Simulation summary

| compound | space group | system | method | remark | result | measured |
|---|---|---|---|---|---|---|
| intermetallic TiFe (110) | Pm-3m | thickness t = 12.4 Å | r2SCAN+rVV10 | - | work function 4.63 eV | - |
| ε-gallium monotelluride | - | atomically thin sheet, layer count 2 | HSE06@PBE | - | computed smallest direct gap 2.008 eV | GaTe (P63/mmc): smallest direct gap 1.45 eV (film, optical transmission) |
| TiVS2 | - | (010) film, about 12 Å thick (on the ordered crystal's own axes), with Cr for the outermost Ti | PBEsol | doubtful | magnetic moment 0.25 μB/atom | - |
| Co2Cu | P2/m | - | PET-OMat-S (machine-learned potential) | without LO-TO splitting | highest zone-center phonon 272 cm-1 | - |
| AuBe | P213 | - | PBEsol | - | volume 12.8 Å³/atom | volume 12.71 Å³/atom (diffraction) |
| lithium iron arsenide (LiFeAs) | - | (100) thin film, roughly 8 Å in thickness, outermost Li sites occupied by Ag | PBE | - | density of states within about 0.2 eV of the Fermi level 0.731 states/eV per atom; spin polarisation near the Fermi level -32.22 %; largest spin moment on one atom 2.155 μB | - |
| indium(II) telluride (InTe) | R3m | atomically thin sheet, 1L | vdW-DF | - | computed band gap 1.18 eV | InTe (P63/mmc): band gap 2.1 eV (film, 1 layer, scanning tunnelling spectroscopy) |
| HfPt₂Se₆ (hafnium platinum selenide) | C2/m | atomically thin sheet, layer count 2 | PBE | - | computed band gap 0.60 eV | - |
| α-Ti | P63/mmc | neutral Ti vacancy, 36-atom cell | r2SCAN | - | mean outward shift of the defect site's first shell of neighbours -0.016 Å; largest shift of a host atom 0.045 Å | - |
| Si₄C | I-4m2 | - | PET-OMat-S (machine-learned potential) | - | formation energy 0.23 eV/atom | - |
| NbMoSe4 | P-6m2 | neutral O interstitial, 24-atom cell | PBE+D3(BJ) | - | largest shift of a host atom 0.479 Å | - |
| ordered MoS₁.₅Se₀.₅ | Cm | atomically thin sheet, 1L | rev-vdW-DF2 | doubtful | electron affinity 4.50 eV | - |
| theta-aluminum(III) oxide (100) | - | thickness t = 11.5 Å | HSE06@PBE | - | ionization potential 8.29 eV | - |
| HfTiSn₂S₈ (hafnium titanium tin sulfide) | P1 | substitutional Bi impurity at the Sn site (Bi_Sn) (site 2 of 2), 1 in every 4 substituted | PBE+D3(BJ) | - | density of states within about 0.4 eV of the Fermi level 0.182 states/eV per atom | - |
| dimagnesium silicate (Mg₂SiO₄) | Fd-3m | - | r2SCAN | - | shear modulus (Hill average) 131.7 GPa; Young's modulus (Hill average) 322.7 GPa; elastic constant C11 352.2 GPa; elastic constant C12 117.7 GPa; elastic constant C44 142.3 GPa; Poisson's ratio (Hill average) 0.225 | shear modulus 119 GPa (ringwoodite), C11 327 GPa (ringwoodite, single crystal, 298 K, adiabatic), C12 114 GPa (ringwoodite (γ), single crystal, Brillouin scattering), C44 126 GPa (γ, spinel type (ringwoodite)); Mg2SiO4 (Pnma): Poisson's ratio 0.238 (300 K, isotropic average from elastic moduli); Mg2SiO4 (orthorhombic, Pnma): Young's modulus 201 GPa (293 K, polycrystal average from single-crystal data) |
| Sn₃S₂Se₄ | C2/m | atomically thin sheet, 1L | r2SCAN+D3(BJ) | - | computed smallest direct gap 1.636 eV | - |
| Ga3Al2PAs4 | R3m | (11-20) surface, 4.0 Å film | PBE+D3(BJ) | doubtful: it includes the strain energy of another functional's geometry | surface energy 0.76 J/m2 | - |
| HfZrO4 | P21/m | (001) surface, 21.4 Å film | PBEsol | doubtful: the cells may differ in a second way, such as a distortion that only some of them made, so their differences needn't come from the stated change | surface energy 1.35 J/m2 | - |
| scheelite-type NaO4I | I41/a | (001) surface, 11.4 Å film | HSEsol | - | computed band gap 4.02 eV | - |
| AuSn | Cmcm | under -1.5% of biaxial strain in the (11-20) plane | WC | - | density of states within about 0.4 eV of the Fermi level 0.352 states/eV per atom | - |
| YScTaNbO8 | P2 | - | PBEsol | - | mean distance from Ta to its 6 nearest neighbours 2.007 Å; mean distance from Nb to its 6 nearest neighbours 2.005 Å | - |
| PbCdS₂ (lead cadmium sulfide) | R-3m | (11-20)-oriented surface, thickness t = 6.0 Å | HSE06@PBE | - | ionization potential 5.05 eV | - |
| intermetallic Ni₃RuAl₄ | Im-3m | - | PBEsol | - | volume 12.1 Å³/atom | - |
| PbSi₂Ge₃ | I-4m2 | - | PET-OMAD-S (machine-learned potential) | - | bulk modulus 63 GPa | - |
| W2SSe3 | P2/m | sheet, 2 layers | LDA | - | electron affinity 4.22 eV | - |
| Ga₂Se₂S | P1 | neutral S antisite on the Se site (S_Se) (site 3 of 4), 30-atom simulation cell, with respect to the elemental phases | PBE | - | formation energy -0.13 eV | - |
| Pd | Fm-3m | (111) surface, 11.2 Å film | r2SCAN | doubtful: it includes the strain energy of another functional's geometry | surface energy 1.55 J/m2 | Pd (fcc, Fm-3m): mean surface energy 2.1 J/m² |
| Al₂Ga₃P₃As₂ (100) | Imm2 | thickness t = 3.9 Å | PBEsol | - | mean distance to the nearest neighbour 2.317 Å; distance between the film's outermost nuclei 2.986 Å; shortest distance between two atoms 2.278 Å | - |
| ZrHfGe₂O₈ | I-4 | - | HSE06+D3(BJ) | - | computed band gap 5.91 eV | - |
| Cd₂CaC₃N₆ | C2/m | - | MACE-MPA-0 (machine-learned potential) | - | transverse speed of sound in a polycrystal 2.519 km/s; elastic Debye temperature 349.2 K | - |
| GeTiO₃ | R-3 | atomically thin sheet, 1L | LDA | - | ionization potential 5.93 eV | - |
| hcp Mg | P63/mmc | - | PBEsol | - | lattice constant a 3.180 Å; lattice constant c 5.138 Å; density 1.794 g/cm³; mean distance to the nearest neighbour 3.158 Å; shortest distance between two atoms 3.158 Å | a = 3.202 Å (hexagonal), density 1.74 g/cm³ (HCP, 298 K) |